First-principles data

Ta$_{3}$Nb$_{4}$VC$_{5}$N$_{3}$ (Cm, no. 8) by r²SCAN+SOC (remark: doubtful: it includes the strain energy of another functional's geometry) => E$_{f}$ -0.7 eV atom⁻¹
nickel(II) selenide (P4/nmm, no. 129) by optB86b-vdW (remark: doubtful: it includes the strain energy of another functional's geometry) => E$_{f}$ -0.2 eV atom⁻¹ [experiment: NiSe (phase not stated): formation enthalpy = -0.38811 eV/atom]
In$_{5}$GaAsSb$_{5}$ (Cm, no. 8) by r²SCAN => E$_{f}$ -0.2 eV atom⁻¹
RuCo2 (P-3m1) by AM05 (remark: doubtful: it includes the strain energy of another functional's geometry) => E$_{f}$ 0.2 eV atom⁻¹
titanium aluminide (P$\bar{3}$m1, no. 164) by PET-OMat-S (machine-learned potential) => E$_{f}$ -0.1 eV atom⁻¹ [experiment: TiAl (P4/mmm): formation enthalpy = -72.81 kJ/mol]
AgGaAsBr (Cc, no. 9) by WC (remark: doubtful: it includes the strain energy of another functional's geometry) => E$_{f}$ -0.2 eV atom⁻¹
ordered W$_{0.5}$Mo$_{0.5}$O$_{2}$ (Cmmm, no. 65) by PBE => E$_{f}$ -1.9 eV atom⁻¹
Al3AsP2 (Cmc21) by PBE => E$_{f}$ -0.6 eV atom⁻¹